First-principles data

With r2SCAN+rVV10, we obtain for Hf<sub>3</sub>Co<sub>2</sub>Ag<sub>3</sub> (P-62m, No. 189) a DOS within ~0.2 eV of E<sub>F</sub> of 0.578 states/eV per atom.
With mBEEF, we obtain for dimolybdenum trisulfide (P2<sub>1</sub>/m, No. 11) (biaxial ε<sub>∥</sub> = +0.75%, (001) plane) (remark: doubtful: the average over energy may be far from the value at the Fermi level itself, and can even change the other way) a DOS within ~0.2 eV of E<sub>F</sub> of 0.400 states/eV per atom.
Calculations on C8H32N4O16P4 (I-4) (at 2 GPa) with HSE06+D3(BJ) yield a theoretical smallest direct gap of 7.663 eV.
With HSE06, we obtain for NbAs2 (C2/m) (-1.2% biaxial strain in the (001) plane) an average volume per atom of 17.4 Å^3/atom. In the lab, unstrained NbAs2 (C2/m) shows a volume of 18.01 Å³/atom (295 K, diffraction).
Calculations on ZrSnSe<sub>2</sub>Te<sub>2</sub> (P-3m1, No. 164) (biaxially strained by +3% in the (0001) plane, cell otherwise fixed) with r2SCAN+D3(BJ) yield a DOS within ~0.2 eV of E<sub>F</sub> of 0.188 states/eV per atom, an energy difference ΔE with respect to the unstrained lattice of 16.86 meV atom⁻¹ and a ⟨σ<sub>∥</sub>⟩ (tension positive) of 2.964 GPa.
Calculations on CuAl2PSe2 (I-4m2) with HSE06 yield a theoretical smallest direct gap of 2.078 eV.
Calculations on Nb<sub>2</sub>Ni<sub>3</sub>Si<sub>4</sub> (P-3m1, No. 164) with r²SCAN yield a density ρ of 6.118 g/cm³, a mean NN distance of 2.315 Å, an a of 3.812 Å, a c-axis lattice parameter of 10.23 Å and a ⟨d⟩ from the Nb site to its 3 NNs of 2.478 Å.
Calculations on 1T-titanium diselenide (pressure: 4 GPa, input cell: octahedrally coordinated 1T) with HSE06+D3(BJ) yield a DOS within ~0.2 eV of E<sub>F</sub> of 0.138 states/eV per atom.